At the r2SCAN level, a Se-on-O substitution (4-fold site) in A-type lanthana (1 in every 27 substituted) shows a calculated widest gap near the Fermi level of 3.614 eV and a calculated gap between filled and empty levels of 3.614 eV. When undoped La2O3 (P-3m1) is measured, the band gap is 5.4 eV (single crystal, optical absorption edge).
According to DSH, a Hg-on-Zn substitution in Cu2ZnI4 in P-42m (1 in every 4 substituted) has a calculated widest gap near the Fermi level of 3.210 eV and a calculated gap between filled and empty levels of 3.210 eV. Experimentally, Cu2ZnI4 (I-42m) has a band gap of 3.1 eV (film, optical absorption).
According to r2SCAN+D3(BJ), As substituting for Se in La2OSeF2 in R-3m (1 in 6) has a calculated widest gap near the Fermi level of 1.715 eV and a calculated gap between filled and empty levels of 0.243 eV.
At the r2SCAN level, CaY2Se4 in P2/m shows a calculated widest gap near the Fermi level of 1.540 eV and a calculated gap between filled and empty levels of 1.540 eV.
According to HSE06, a neutral In-on-As antisite defect (site 3 of 3) in In4AlP2As3 in Imm2 (30-atom supercell) has a calculated widest gap near the Fermi level of 0.200 eV and a calculated gap between filled and empty levels of 0.000 eV.
At the r2SCANh level, SC16 gallium arsenide shows a calculated widest gap near the Fermi level of 0.277 eV and a calculated gap between filled and empty levels of 0.277 eV. Experimentally, GaAs (phase not stated) has a band gap of 1.4 eV (direct, absorption edge).
According to HSEsol, a Ni-on-Se substitution in beta-gallium selenide in P63/mmc (1 in every 16 substituted) has a calculated widest gap near the Fermi level of 1.077 eV and a calculated gap between filled and empty levels of 1.077 eV. Experiment gives undoped GaSe (P63/mmc) a band gap of 1.98 eV (295 K, optical absorption).
At the HSE06+D3(BJ) level, Y substituting for Ti in TiGeSe6 in P-1 (1 in 4) shows a calculated widest gap near the Fermi level of 0.443 eV and a calculated gap between filled and empty levels of 0.000 eV.